HSE06@PBE predicts that Cd₄SeTe₃ (Cm) ((100) plane strained biaxially by +2.4%) has a calculated band gap of 1.05 eV. PBE+D3(BJ) predicts that CdSSe₄ (Pmn2₁) (ε_[100] = -1.6%, uniaxial) has a hole mass (harmonic mean over directions) of 0.386 m_e, an energy relative to the unstrained cell of 1.309 meV/atom and a uniaxial stress, positive in tension of -0.792 GPa. PBE predicts that cubic Cs₂SnBr₆ has a calculated smallest direct gap of 1.343 eV. HSE06 predicts that ZrTiS₃Se (P3m1) (shear strain of +5.4% between the [11̄00] and [0001] directions) has a calculated smallest direct gap of 0.940 eV. Measurements on unstrained InN (P63mc) find a volume of 15.39 Å³/atom (diffraction). PET-MAD-S 1.6 (machine-learned potential) gives wurtzite InN (P63mc) (-0.5% uniaxial strain along [0001]) a volume of 15.5 Å³ per atom. PBEsol gives TlAlPAs (Pmm2) (same cell size and shape as InAlPAs) a calculated band gap of 0.28 eV. LDA gives SnGe₄SeTe₄ (Cm) ((100) plane strained biaxially by -1%) a mean electron effective mass of 0.29 electron masses. Measurements on AlSb (F-43m) at ambient pressure find a band gap of 1.6 eV (300 K). GW (G₀W₀@PBE) predicts that AlSb (F4̄3m) (pressure: 1.5 GPa) has a calculated band gap of 1.63 eV. PW91 gives GaAl₃O₆ (Cm) a hole mass (harmonic mean over directions) of 3.506 m_e. PBEsol gives HfTaN (Pm) (ordering with Pm symmetry, 50% of pairs unlike) a formation energy of -1.24 eV per atom. PBEsol predicts that BaMnPAs (I4/mmm) ((110) plane strained biaxially by -0.8%) has a largest spin moment on one atom of 2.764 μB and a mean in-plane stress, positive in tension of -1.165 GPa. PBEsol gives NaLaHf₂O₆ (P4/mmm) (remark: doubtful) a hole mass (harmonic mean over directions) of 1.657 m_e. PBEsol predicts that Al₃PAs₂ (Cmc2₁) (ε_[010] = +3%, uniaxial) has a mean electron effective mass of 0.32 electron masses. PBEsol+D3 predicts that an atomically thin sheet of GaTe (same cell size and shape as GaSe) has a calculated smallest direct gap of 2.284 eV. HSE06 gives ScNbPb₂F₆ (Amm2) a calculated band gap of 0.00 eV. When WMoS2Se2 (alloy, P63/mmc) is measured, the optical gap is 1.74 eV (nanostructure, UV-Vis absorbance). LDA (VWN) predicts that WMoS₂Se₂ (P6̄m2) (pressure: 4 GPa) has a calculated smallest direct gap of 0.875 eV. Experimentally, NaNbO3 (perovskite, Pbcm) has a band gap of 3.3 eV. HSE06@PBE predicts that T1-phase NaNbO₃ (Cmcm) has a calculated band gap of 3.63 eV. PBE+U gives GdFe₆Al₆ (Immm) a formation energy of -0.37 eV per atom. RPBE gives α-V2O5 (Pmmn) a hole mass (harmonic mean over directions) of 3.038 m_e. PBEsol gives HfSn₃O₈ (Pm) a volume of 13.8 Å³ per atom. r²SCAN gives BeCoCrO₄ (Pnma) a largest spin moment on one atom of 2.900 μB. PBE gives ZrMoSi₄ (P2) (ε_[001] = -0.8%, uniaxial) a longest distance from Zr to its first shell of neighbours of 3.322 Å and a mean transverse strain of 0.160 %. Experiment gives H4NF (P63mc) a volume of 10.17 Å³/atom (diffraction). r²SCAN gives H₄NF (P6₃mc) a volume of 10.1 Å³ per atom. PET-OMat-S (machine-learned potential) predicts that Fe3Pt2Mn3 (P-4m2) (remark: not the ground state) has a bulk modulus of 111 GPa. PET-OMat-S (machine-learned potential) predicts that Sb7Br3 (C2/m) (remark: doubtful: it includes the strain energy of another functional's geometry) has a formation energy of 0.00 eV per atom. HSE06@PBE predicts that In₂Hf₂O₇ (Fd3̄m) (pressure: 6 GPa) has a calculated smallest direct gap of 1.987 eV. As measured, GeS (Pnma) has a formation enthalpy of -69 kJ/mol (298 K). LDA gives GeS (Cmcm) a formation energy of -0.36 eV per atom. r²SCAN gives YSc2In2N5 (Imm2) (-2% biaxial strain in the (001) plane) a mean electron effective mass of 0.32 electron masses. Experimentally, unstrained SiC (phase not stated) has a band gap of 2.86 eV (indirect). HSE06@PBE predicts that 19H-SiC (biaxially strained by +1% in the (101̄0) plane, cell otherwise fixed) has a calculated band gap of 2.80 eV. CHGNet 0.3.0+D3(BJ) (machine-learned potential) gives antiperovskite Ca3SnO (Pm-3m) (+2.25% uniaxial strain along [001]) (remark: without LO-TO splitting) a highest zone-center phonon frequency of 200 cm⁻¹. PET-OMat-S (machine-learned potential) gives HfTiO₄ (P2/c) ((001) plane strained biaxially by -0.8%) a volume of 11.2 Å³ per atom. PBE+D3(BJ) gives Al₂PAs (Pmn2₁) a bulk modulus of 80 GPa.